First-principles data

When KVCl6 in R-3, no. 148 is calculated with DFT (LDA), the volume is 22 Å³ per atom.
We ran DFT-r2SCAN on scheelite-type CaMoO4 and found that its volume is 13 Å³ per atom. Measurements on CaMoO4 (I41/a) find a volume of 12.99 Å³/atom (298 K, diffraction).